Relaxed structures from a DFT study of interstitial Fe in AlP (F-43m)

They can include metastable forms and reference structures, such as a clean host or a free molecule. Learned potentials proposed many of the starting structures, and made any amorphous part.

A periodic cell (Al27FeP27, charge -1, net moment 1 μB), relaxed in HSE06 with forces of up to 0.13 eV/Å left:
55
Lattice="-8.2175 0 8.2175 0 8.2175 8.2175 -8.2175 8.2175 0" pbc="T T T"
Al -0.032 0.03 0.014
Al -2.723 0.004 2.724
Al -5.479 8.209 2.734
Al -2.736 5.484 2.755
P -4.109 4.106 4.114
P -6.848 6.844 4.106
P -9.58 9.593 4.103
Al -5.485 5.47 5.486
Al -8.221 8.211 5.475
Al -2.734 8.208 5.481
Al -10.954 10.945 5.486
Al -5.501 10.932 5.489
Al -8.182 13.681 5.537
P -9.596 6.856 6.842
P -12.322 9.579 6.849
P -6.856 4.103 6.858
P -4.107 6.843 6.85
P -6.861 9.583 6.851
P -9.587 12.315 6.857
Al -10.963 2.757 8.225
Al -8.223 5.486 8.217
Al -10.965 8.208 8.222
Al -5.479 8.217 8.216
Al -13.697 10.941 8.22
Al -8.216 10.954 8.225
Al -10.948 13.687 8.221
Al -5.523 13.699 8.201
P -9.593 4.121 9.592
P -12.336 6.831 9.583
P -6.852 6.861 9.584
P -15.076 9.596 9.601
P -9.586 9.571 9.598
P -4.111 9.594 9.584
P -12.314 12.31 9.584
P -6.845 12.316 9.591
P -9.585 15.066 9.587
Al -5.457 5.483 10.923
Al -8.221 2.752 10.956
Al -8.212 8.207 10.98
Al -10.949 10.944 10.963
Al -5.487 10.94 10.971
Al -8.219 13.685 10.953
P -12.328 9.576 12.327
P -6.838 9.568 12.349
P -15.053 12.333 12.288
P -9.59 12.331 12.326
P -12.3 15.105 12.264
P -9.567 6.831 12.358
Al -8.22 10.95 13.693
Fe -13.723 13.729 13.723
Al -10.965 13.711 13.683
Al -13.676 16.397 13.711
P -12.311 12.315 15.039
P -9.611 9.61 15.071
P -15.11 15.136 15.128

A periodic cell (Al27FeP27, charge -2), relaxed in HSE06:
55
Lattice="-8.2175 0 8.2175 0 8.2175 8.2175 -8.2175 8.2175 0" pbc="T T T"
P -4.093 4.093 4.097
P -6.836 6.84 4.098
P -9.573 9.565 4.095
Al -5.466 5.462 5.471
Al -8.205 8.21 5.485
Al -10.935 10.932 5.476
P -6.841 4.093 6.843
P -9.591 6.828 6.825
P -4.095 6.841 6.84
P -12.321 9.566 6.831
P -6.824 9.6 6.826
P -9.564 12.324 6.832
Al -8.214 5.473 8.217
Al -10.951 8.194 8.203
Al -5.48 8.211 8.211
Al -13.678 10.932 8.218
Al -8.198 10.947 8.203
Al -10.942 13.672 8.214
P -9.573 4.08 9.577
P -12.325 6.827 9.565
P -6.825 6.828 9.592
P -15.061 9.567 9.58
P -9.575 9.574 9.58
P -4.089 9.567 9.576
P -12.323 12.323 9.59
P -6.828 12.322 9.566
P -9.573 15.051 9.578
Al -10.935 5.469 10.938
Al -13.669 8.21 10.945
Al -5.471 10.932 10.938
Al -8.207 13.67 10.944
Al -8.198 8.194 10.957
Al -16.403 10.949 10.969
Al -10.952 10.949 10.955
Al -13.675 13.677 11.021
Al -10.956 16.394 10.962
P -9.565 6.828 12.33
P -12.329 9.6 12.328
P -6.828 9.567 12.326
P -15.087 12.324 12.285
P -9.588 12.326 12.325
P -12.308 15.095 12.301
Al -10.944 8.214 13.674
Al -8.216 10.933 13.681
Al -13.684 11.042 13.686
Fe -13.674 13.628 13.692
Al -16.355 13.677 13.695
Al -11.021 13.678 13.679
Al -13.683 16.364 13.689
P -9.576 9.568 15.065
P -12.29 12.32 15.086
P -15.066 15.088 15.065
Al -10.966 10.953 16.406
Al -13.691 13.678 16.356
Al -16.406 16.393 16.411

A periodic cell (Al27FeP27, charge +3, net moment 1 μB), relaxed in HSE06:
55
Lattice="-8.2175 0 8.2175 0 8.2175 8.2175 -8.2175 8.2175 0" pbc="T T T"
Al -2.704 2.728 0.043
Al -0.061 0.068 0.058
Al -5.483 5.484 0.12
Al -2.683 0.066 2.68
Al -0.043 2.716 2.697
Al -5.473 2.741 2.76
Al -8.201 5.476 2.756
Al -2.752 5.473 2.761
Al -5.479 8.204 2.759
P -4.113 4.1 4.116
P -6.841 6.833 4.113
P -9.577 9.586 4.135
Al -5.481 0.075 5.483
Al -8.2 2.742 5.486
Al -2.755 2.744 5.477
Al -10.836 5.479 5.476
Al -5.477 5.475 5.481
Al -0.123 5.488 5.487
Al -8.197 8.203 5.476
Al -2.757 8.211 5.487
Al -5.471 10.854 5.485
P -6.842 4.101 6.844
P -4.112 6.836 6.846
P -9.568 6.857 6.865
P -12.313 9.576 6.862
P -6.861 9.572 6.861
P -9.602 12.298 6.866
Al -5.483 2.743 8.202
Al -8.199 5.472 8.205
Al -2.752 5.479 8.206
Al -10.948 8.215 8.227
Al -5.471 8.21 8.201
Al -8.219 10.949 8.227
P -9.584 4.135 9.592
P -12.309 6.856 9.608
P -6.864 6.865 9.569
P -15.041 9.586 9.598
P -9.589 9.581 9.585
P -4.128 9.589 9.581
P -12.311 12.297 9.572
P -6.857 12.296 9.607
P -9.585 15.033 9.59
Al -5.473 5.488 10.829
Al -8.227 8.222 10.948
Al -10.948 10.949 10.953
P -9.604 6.865 12.314
P -12.312 9.573 12.313
P -6.859 9.573 12.318
P -15.043 12.332 12.349
P -9.568 12.296 12.314
P -12.295 15.032 12.312
Fe -13.71 13.753 13.681
P -9.598 9.592 15.049
P -12.339 12.328 15.05
P -15.084 15.035 15.104

A periodic cell (Al27FeP27, charge +3, net moment 5 μB), relaxed in HSE06:
55
Lattice="-8.2175 0 8.2175 0 8.2175 8.2175 -8.2175 8.2175 0" pbc="T T T"
Al -0.06 0.062 0.061
Al -2.681 2.681 0.06
Al -5.468 5.475 0.149
Al -2.678 0.061 2.679
Al -0.06 2.68 2.68
Al -5.471 2.752 2.754
Al -8.2 5.476 2.759
Al -2.754 5.464 2.759
Al -5.484 8.197 2.762
P -4.111 4.108 4.115
P -6.842 6.838 4.115
P -9.584 9.585 4.137
Al -5.478 0.157 5.481
Al -8.204 2.752 5.486
Al -2.749 2.752 5.476
Al -10.811 5.474 5.49
Al -5.476 5.469 5.481
Al -0.147 5.477 5.473
Al -8.196 8.196 5.474
Al -2.757 8.197 5.487
Al -5.475 10.813 5.484
P -6.843 4.108 6.846
P -4.112 6.84 6.846
P -9.566 6.868 6.872
P -12.302 9.604 6.873
P -6.864 9.572 6.867
P -9.596 12.309 6.868
Al -5.483 2.751 8.207
Al -8.2 5.465 8.203
Al -2.755 5.477 8.204
Al -10.947 8.217 8.229
Al -5.47 8.198 8.201
Al -8.221 10.945 8.227
P -9.587 4.132 9.588
P -12.304 6.867 9.611
P -6.87 6.87 9.567
P -15.039 9.585 9.592
P -9.586 9.587 9.588
P -4.133 9.587 9.586
P -12.309 12.308 9.578
P -6.862 12.31 9.601
P -9.585 15.034 9.589
Al -5.485 5.477 10.809
Al -8.225 8.22 10.95
Al -10.949 10.945 10.953
P -9.606 6.869 12.306
P -12.308 9.574 12.311
P -6.869 9.606 12.305
P -15.051 12.328 12.343
P -9.576 12.309 12.313
P -12.339 15.042 12.345
Fe -13.699 13.702 13.692
P -9.59 9.587 15.041
P -12.337 12.329 15.055
P -15.048 15.041 15.053

A periodic cell (Al27FeP27, charge +2, net moment 4 μB), relaxed in DD-RSH-CAM:
55
Lattice="-8.2175 0 8.2175 0 8.2175 8.2175 -8.2175 8.2175 0" pbc="T T T"
Al -8.217 8.193 0.025
Al -8.208 5.464 2.747
Al -2.856 5.473 2.742
Al -10.936 8.198 2.743
Al -8.21 10.824 2.747
Al -5.483 8.194 2.756
P -4.115 4.084 4.13
P -6.844 6.834 4.115
P -9.593 9.563 4.135
Al -8.216 2.736 5.479
Al -5.481 5.468 5.475
Al -13.679 8.215 5.493
Al -8.202 8.195 5.476
Al -2.783 8.251 5.538
Al -10.954 10.939 5.491
Al -5.424 10.906 5.531
Al -8.205 13.691 5.62
P -6.827 4.086 6.842
P -9.601 6.859 6.836
P -4.101 6.819 6.859
P -12.32 9.583 6.859
P -6.853 9.58 6.853
P -9.593 12.297 6.872
Al -8.216 5.473 8.102
Al -10.954 8.215 8.219
Al -5.423 8.253 8.175
Al -13.685 10.942 8.224
Al -2.779 10.905 8.174
Al -8.201 10.953 8.237
Al -10.935 13.685 8.238
Al -5.484 13.676 8.24
P -9.596 4.07 9.58
P -6.809 6.846 9.573
P -12.338 6.862 9.573
P -15.041 9.56 9.581
P -9.597 9.597 9.58
P -4.097 9.578 9.605
P -12.302 12.302 9.581
P -6.841 12.315 9.601
P -9.579 15.053 9.602
Fe -8.218 5.486 10.96
Al -8.21 8.323 10.963
Al -5.478 10.95 10.96
Al -10.94 10.955 10.974
Al -13.56 13.689 10.97
P -12.32 9.576 12.322
P -9.574 12.318 12.33
P -9.6 6.848 12.366
P -6.826 9.593 12.352
P -15.043 12.301 12.353
P -12.296 15.077 12.357
Al -10.936 13.673 13.693
P -9.565 9.575 15.076
P -12.322 12.338 15.074
P -15.034 15.082 15.096

A periodic cell (Al27FeP27, charge +1, net moment 3 μB), relaxed in DD-RSH-CAM:
55
Lattice="-8.2175 0 8.2175 0 8.2175 8.2175 -8.2175 8.2175 0" pbc="T T T"
Al -2.736 2.735 0.005
Al -8.215 8.204 0.012
Al -8.213 5.472 2.745
Al -10.946 8.205 2.741
Al -8.212 10.956 2.743
Al -5.473 8.212 2.754
P -4.052 4.151 4.067
P -6.847 6.842 4.11
P -9.568 9.57 4.101
Fe -5.481 2.709 5.471
Al -5.468 5.508 5.481
Al -8.201 8.214 5.484
Al -2.745 8.211 5.482
Al -5.473 10.948 5.484
Al -10.876 10.97 5.456
Al -8.206 13.676 5.477
P -9.598 6.859 6.835
P -12.326 9.57 6.844
P -6.887 4.142 6.895
P -4.098 6.841 6.86
P -6.838 9.583 6.85
P -9.574 12.33 6.862
Al -10.927 8.2 8.249
Al -5.471 8.214 8.215
Al -8.201 10.948 8.212
Al -10.949 13.689 8.225
Al -5.47 13.674 8.222
Al -8.251 5.535 8.254
Al -13.719 10.971 8.295
P -9.581 4.109 9.588
P -12.336 6.857 9.578
P -6.827 6.854 9.601
P -15.071 9.571 9.605
P -9.584 9.608 9.589
P -4.092 9.571 9.585
P -12.312 12.329 9.599
P -6.853 12.327 9.589
P -9.581 15.057 9.594
Al -10.909 5.537 10.92
Al -8.239 8.199 10.927
Al -5.443 10.973 10.897
Al -10.963 10.947 10.972
Al -13.694 13.677 10.966
P -9.566 6.86 12.346
P -12.326 9.583 12.334
P -6.848 9.561 12.337
P -15.058 12.316 12.33
P -9.59 12.329 12.321
P -12.304 15.038 12.316
Al -8.293 10.964 13.728
Al -10.957 13.674 13.707
Al -13.695 16.312 13.7
P -9.597 9.564 15.086
P -12.323 12.317 15.072
P -15.077 15.036 15.089

A periodic cell (Al27FeP27, net moment 2 μB), relaxed in DD-RSH-CAM with forces of up to 0.13 eV/Å left:
55
Lattice="-8.2175 0 8.2175 0 8.2175 8.2175 -8.2175 8.2175 0" pbc="T T T"
Al -2.731 2.732 0.02
Al -5.498 5.502 0.058
Al -0.035 2.713 2.717
Al -5.488 8.204 2.732
Al -5.476 2.734 2.754
Al -2.744 5.474 2.751
P -4.107 4.11 4.116
P -6.847 6.843 4.111
P -9.598 9.583 4.105
Al -8.209 2.734 5.484
Al -10.905 5.499 5.458
Al -5.474 5.472 5.488
Al -0.044 5.483 5.501
Al -13.67 8.248 5.507
Al -8.228 8.201 5.47
Al -2.746 8.212 5.487
Al -5.484 10.855 5.472
Al -10.956 10.954 5.483
P -6.844 4.105 6.857
P -4.103 6.845 6.856
P -9.583 6.851 6.859
P -12.311 9.604 6.866
P -6.874 9.567 6.855
P -9.579 12.321 6.855
Al -8.209 5.476 8.217
Al -10.96 8.212 8.22
Al -5.474 8.209 8.212
Al -0.058 8.246 8.24
Al -8.22 10.95 8.229
Al -13.689 10.954 8.226
Al -10.953 13.684 8.222
P -9.591 4.122 9.585
P -12.318 6.852 9.597
P -6.847 6.854 9.585
P -15.074 9.59 9.587
P -9.576 9.574 9.596
P -4.123 9.607 9.572
P -12.314 12.321 9.596
P -6.857 12.319 9.606
P -9.594 15.067 9.586
Al -5.455 5.477 10.914
Al -2.732 8.242 10.907
Al -8.209 8.206 10.971
Al -10.948 10.946 10.956
Al -8.222 13.693 10.957
P -9.595 6.854 12.331
P -12.321 9.567 12.305
P -6.842 9.583 12.339
P -15.088 12.305 12.301
P -9.574 12.317 12.32
P -12.28 15.117 12.289
Fe -13.69 13.721 13.712
P -9.607 9.61 15.061
P -12.342 12.304 15.054
P -15.113 15.12 15.123

A periodic cell (Al27FeP27, charge -1, net moment 1 μB), relaxed in DD-RSH-CAM:
55
Lattice="-8.2175 0 8.2175 0 8.2175 8.2175 -8.2175 8.2175 0" pbc="T T T"
Al -0.052 0.031 0.027
Al -2.725 2.707 0.03
Al -5.492 5.495 0.028
Al -2.709 0.009 2.705
Al -0.032 2.699 2.728
Al -2.732 5.474 2.75
Al -5.482 8.216 2.736
Al -5.485 2.732 2.754
P -4.108 4.111 4.112
P -6.845 6.848 4.103
P -9.598 9.58 4.112
Al -8.216 2.738 5.477
Al -10.926 5.493 5.489
Al -5.482 5.471 5.486
Al -0.018 5.48 5.495
Al -13.681 8.221 5.495
Al -8.22 8.209 5.473
Al -2.739 8.218 5.484
Al -5.488 10.894 5.48
Al -10.956 10.955 5.486
P -6.853 4.106 6.858
P -4.105 6.849 6.85
P -9.581 6.859 6.856
P -12.318 9.595 6.857
P -6.867 9.584 6.851
P -9.586 12.325 6.851
Al -8.222 5.478 8.222
Al -10.963 8.205 8.222
Al -5.479 8.219 8.211
Al -13.695 10.951 8.222
Al -8.216 10.963 8.224
Al -10.952 13.684 8.221
P -9.589 4.106 9.592
P -12.324 6.842 9.6
P -6.858 6.866 9.574
P -15.074 9.591 9.589
P -9.579 9.581 9.586
P -4.121 9.589 9.594
P -12.318 12.32 9.592
P -6.844 12.326 9.595
P -9.587 15.062 9.587
Al -5.476 5.49 10.905
Al -8.216 8.207 10.971
Al -10.941 10.948 10.955
Al -8.221 13.683 10.958
P -9.59 6.849 12.339
P -12.32 9.581 12.315
P -6.844 9.579 12.338
P -15.079 12.31 12.271
P -9.589 12.33 12.33
P -12.289 15.106 12.278
Fe -13.716 13.727 13.723
P -9.598 9.606 15.062
P -12.298 12.286 15.069
P -15.116 15.123 15.127

A periodic cell (Al27FeP27, charge -2), relaxed in DD-RSH-CAM:
55
Lattice="-8.2175 0 8.2175 0 8.2175 8.2175 -8.2175 8.2175 0" pbc="T T T"
Al -8.193 5.455 2.736
Al -8.2 10.927 2.741
P -4.094 4.095 4.087
P -6.834 6.846 4.106
P -9.587 9.564 4.096
Al -5.465 5.46 5.469
Al -8.198 8.211 5.482
Al -10.957 10.931 5.474
P -6.838 4.098 6.849
P -9.573 6.833 6.842
P -4.099 6.848 6.833
P -12.321 9.571 6.835
P -6.831 9.593 6.839
P -9.572 12.32 6.827
Al -8.2 5.464 8.227
Al -10.951 8.204 8.203
Al -5.474 8.207 8.212
Al -13.678 10.935 8.219
Al -2.731 10.93 8.198
Al -8.191 10.953 8.204
Al -10.958 13.674 8.205
Al -8.197 16.402 8.223
P -9.577 4.078 9.58
P -12.319 6.846 9.564
P -6.833 6.844 9.591
P -15.057 9.57 9.588
P -9.576 9.587 9.577
P -4.091 9.574 9.568
P -12.316 12.326 9.575
P -6.835 12.325 9.582
P -9.575 15.04 9.579
Al -10.952 5.466 10.931
Al -13.676 8.205 10.949
Al -5.474 10.933 10.939
Al -10.95 16.404 10.934
Al -8.199 8.205 10.951
Al -10.958 10.953 10.952
Al -13.68 13.685 10.971
P -9.579 6.837 12.313
P -12.32 9.594 12.315
P -6.831 9.57 12.322
P -15.078 12.309 12.288
P -9.581 12.32 12.331
P -12.29 15.087 12.295
Al -10.953 8.212 13.676
Al -8.194 10.931 13.685
Al -13.684 10.975 13.686
Fe -13.674 13.632 13.691
Al -16.397 13.685 13.678
Al -10.973 13.683 13.695
Al -13.683 16.391 13.686
P -9.564 9.562 15.061
P -12.295 12.308 15.084
P -15.077 15.084 15.073
Al -13.687 13.684 16.408

A periodic cell (Al27FeP27, charge -2), relaxed in DD-RSH-CAM:
55
Lattice="-8.2175 0 8.2175 0 8.2175 8.2175 -8.2175 8.2175 0" pbc="T T T"
Al -2.695 2.678 0.02
Al -5.461 5.459 0.006
Al -8.227 8.209 0.017
Al -10.917 8.21 2.708
Al -8.23 10.896 2.703
P -4.09 4.095 4.092
P -6.835 6.84 4.105
P -9.582 9.571 4.103
Al -10.931 5.459 5.476
Al -5.463 5.458 5.469
Al -0.003 5.461 5.463
Al -13.685 8.216 5.468
Al -8.205 8.209 5.476
Al -10.944 10.94 5.475
P -6.842 4.1 6.843
P -9.571 6.843 6.838
P -4.1 6.843 6.838
P -12.315 9.578 6.843
P -6.83 9.585 6.835
P -9.577 12.317 6.841
Al -8.213 5.465 8.216
Al -10.944 8.202 8.208
Al -5.47 8.209 8.21
Al -13.682 10.943 8.21
Al -8.202 10.947 8.205
Al -10.947 13.675 8.208
P -9.577 4.09 9.582
P -12.316 6.845 9.58
P -6.838 6.844 9.573
P -15.048 9.567 9.571
P -9.577 9.584 9.577
P -4.098 9.569 9.588
P -12.316 12.316 9.578
P -6.838 12.315 9.578
P -9.574 15.046 9.578
Al -10.94 5.469 10.943
Al -5.472 5.462 10.935
Al -8.205 8.203 10.946
Al -5.47 10.94 10.946
Al -8.204 13.675 10.95
Al -13.679 8.205 10.951
Al -10.948 10.947 10.952
P -9.579 6.847 12.315
P -12.322 9.585 12.32
P -6.841 9.58 12.313
P -15.115 12.29 12.255
P -9.575 12.317 12.315
P -12.287 15.101 12.284
Al -10.947 8.209 13.681
Al -8.207 10.941 13.685
Al -13.682 10.951 13.689
Fe -13.678 13.644 13.688
P -9.567 9.566 15.052
P -12.254 12.286 15.121
P -15.085 15.099 15.084

A periodic cell (Al27FeP27, charge +3, net moment 1 μB), relaxed in DD-RSH-CAM:
55
Lattice="-8.2175 0 8.2175 0 8.2175 8.2175 -8.2175 8.2175 0" pbc="T T T"
Al -2.695 2.722 0.049
Al -0.051 0.047 0.052
Al -5.481 5.475 0.126
Al -2.691 0.048 2.69
Al -0.039 2.702 2.701
Al -5.47 2.743 2.755
Al -8.204 5.48 2.752
Al -2.752 5.474 2.756
Al -5.484 8.209 2.753
P -4.11 4.098 4.116
P -6.843 6.835 4.115
P -9.584 9.582 4.125
Al -5.48 0.102 5.483
Al -8.206 2.742 5.488
Al -2.749 2.744 5.479
Al -10.832 5.472 5.478
Al -5.477 5.478 5.481
Al -0.131 5.489 5.484
Al -8.205 8.209 5.474
Al -2.753 8.218 5.491
Al -5.468 10.854 5.488
P -6.843 4.099 6.846
P -4.111 6.837 6.845
P -9.568 6.856 6.865
P -12.31 9.586 6.866
P -6.861 9.568 6.858
P -9.602 12.301 6.865
Al -5.481 2.745 8.209
Al -8.203 5.473 8.205
Al -2.748 5.482 8.208
Al -10.948 8.22 8.227
Al -5.467 8.217 8.203
Al -8.221 10.948 8.224
P -9.578 4.127 9.598
P -12.309 6.857 9.607
P -6.864 6.867 9.561
P -15.05 9.582 9.591
P -9.586 9.578 9.589
P -4.117 9.587 9.584
P -12.308 12.301 9.571
P -6.863 12.293 9.609
P -9.587 15.04 9.591
Al -5.476 5.487 10.823
Al -8.224 8.222 10.951
Al -10.951 10.949 10.954
P -9.613 6.866 12.312
P -12.316 9.567 12.313
P -6.863 9.586 12.313
P -15.072 12.32 12.321
P -9.566 12.294 12.31
P -12.29 15.056 12.307
Fe -13.711 13.738 13.677
P -9.593 9.588 15.061
P -12.315 12.306 15.078
P -15.086 15.058 15.107

A periodic cell (Al27FeP27, charge +3, net moment 5 μB), relaxed in DD-RSH-CAM:
55
Lattice="-8.2175 0 8.2175 0 8.2175 8.2175 -8.2175 8.2175 0" pbc="T T T"
Al -0.064 0.061 0.066
Al -2.675 2.675 0.066
Al -5.469 5.473 0.16
Al -2.675 0.062 2.676
Al -0.063 2.671 2.676
Al -5.468 2.752 2.754
Al -8.199 5.478 2.758
Al -2.755 5.463 2.757
Al -5.485 8.196 2.76
P -4.109 4.108 4.117
P -6.842 6.84 4.118
P -9.585 9.584 4.137
Al -5.479 0.167 5.48
Al -2.749 2.749 5.476
Al -8.205 2.751 5.488
Al -10.8 5.471 5.489
Al -5.476 5.469 5.482
Al -0.157 5.478 5.473
Al -8.199 8.197 5.474
Al -2.755 8.197 5.487
Al -5.473 10.803 5.484
P -6.843 4.108 6.847
P -4.113 6.842 6.844
P -9.566 6.869 6.873
P -12.302 9.605 6.875
P -6.863 9.569 6.867
P -9.6 12.309 6.867
Al -5.482 2.75 8.208
Al -8.202 5.463 8.203
Al -2.755 5.478 8.202
Al -10.945 8.221 8.23
Al -5.47 8.197 8.202
Al -8.22 10.946 8.223
P -9.586 4.134 9.59
P -12.302 6.87 9.61
P -6.873 6.87 9.566
P -15.038 9.584 9.59
P -9.585 9.593 9.591
P -4.134 9.586 9.586
P -12.309 12.31 9.575
P -6.865 12.306 9.604
P -9.586 15.034 9.589
Al -5.485 5.478 10.8
Al -8.225 8.222 10.95
Al -10.953 10.946 10.956
P -9.609 6.87 12.302
P -12.309 9.568 12.311
P -6.871 9.611 12.303
P -15.061 12.32 12.333
P -9.572 12.308 12.309
P -12.328 15.052 12.337
Fe -13.7 13.703 13.692
P -9.589 9.586 15.042
P -12.328 12.321 15.065
P -15.056 15.052 15.065

A periodic cell (Al27FeP27, charge +1, net moment 3 μB), relaxed in HSE06 with forces of up to 0.13 eV/Å left:
55
Lattice="-8.2175 0 8.2175 0 8.2175 8.2175 -8.2175 8.2175 0" pbc="T T T"
Al -5.479 5.465 0.014
Al -5.484 8.199 2.747
Al -8.227 10.848 2.743
Al -2.826 5.47 2.756
P -4.129 4.088 4.134
P -6.848 6.837 4.114
P -9.599 9.558 4.133
Al -8.209 2.735 5.475
Al -10.944 5.471 5.473
Al -5.486 5.471 5.489
Al -13.685 8.217 5.488
Al -8.209 8.192 5.483
Al -10.956 10.943 5.486
Al -5.455 10.943 5.496
Al -8.237 13.709 5.575
P -4.088 6.845 6.834
P -6.853 9.596 6.837
P -6.843 4.096 6.862
P -9.591 6.846 6.856
P -12.32 9.588 6.86
P -9.592 12.303 6.871
Al -8.192 5.491 8.184
Al -10.951 8.213 8.221
Al -5.429 8.258 8.169
Al -13.689 10.946 8.225
Al -8.211 10.942 8.234
Al -10.948 13.692 8.223
Al -8.216 16.417 8.225
P -6.793 6.891 9.543
P -9.602 4.088 9.614
P -12.332 6.856 9.584
P -15.054 9.57 9.584
P -9.585 9.577 9.597
P -4.088 9.597 9.589
P -12.315 12.318 9.586
P -6.841 12.316 9.595
P -9.58 15.059 9.594
Al -8.188 8.242 10.945
Al -13.623 13.722 10.932
Al -10.95 16.42 10.95
Fe -8.204 5.479 10.979
Al -5.478 10.942 10.957
Al -10.942 10.955 10.96
Al -8.211 13.682 10.957
P -12.335 9.596 12.314
P -6.837 9.581 12.339
P -15.076 12.33 12.324
P -9.578 12.324 12.332
P -12.315 15.077 12.341
P -9.605 6.85 12.355
Al -10.97 8.253 13.7
P -9.569 9.584 15.067
P -12.324 12.34 15.065
P -15.043 15.072 15.085
Al -10.965 10.938 16.398

A periodic cell (Al27FeP27, charge +2, net moment 4 μB), relaxed in DD-RSH-CAM:
55
Lattice="-8.2175 0 8.2175 0 8.2175 8.2175 -8.2175 8.2175 0" pbc="T T T"
Al -8.207 8.204 0.008
Al -8.223 5.481 2.741
Al -10.947 8.198 2.749
Al -5.464 8.22 2.762
Al -8.194 10.95 2.765
P -4.072 4.106 4.095
P -6.853 6.85 4.1
P -9.569 9.567 4.104
Fe -5.479 2.742 5.47
Al -5.468 5.582 5.491
Al -8.199 8.215 5.489
Al -2.743 8.217 5.486
Al -5.471 10.943 5.492
Al -10.819 10.956 5.497
Al -8.198 13.671 5.483
P -9.58 6.845 6.844
P -6.86 4.108 6.887
P -4.085 6.857 6.879
P -12.301 9.564 6.87
P -6.839 9.577 6.853
P -9.556 12.339 6.886
Al -5.476 8.22 8.221
Al -8.193 10.936 8.219
Al -2.744 10.95 8.213
Al -10.942 13.693 8.236
Al -5.462 13.671 8.217
Al -8.262 5.511 8.278
Al -10.908 8.166 8.278
Al -13.683 10.952 8.352
P -9.581 4.074 9.599
P -12.339 6.837 9.6
P -6.824 6.84 9.597
P -15.071 9.565 9.611
P -9.582 9.603 9.594
P -4.083 9.565 9.586
P -12.296 12.337 9.615
P -6.865 12.345 9.581
P -9.579 15.07 9.59
Al -5.48 10.951 10.835
Al -10.897 5.515 10.916
Al -8.264 8.163 10.913
Al -10.96 10.937 10.979
Al -13.693 13.673 10.977
P -6.855 9.546 12.316
P -12.322 9.583 12.343
P -15.049 12.316 12.342
P -9.594 12.335 12.316
P -12.307 15.04 12.326
P -9.578 6.841 12.356
Al -8.33 10.948 13.702
Al -10.954 13.675 13.711
Al -13.691 16.302 13.708
P -9.594 9.564 15.089
P -12.321 12.318 15.067
P -15.071 15.035 15.09
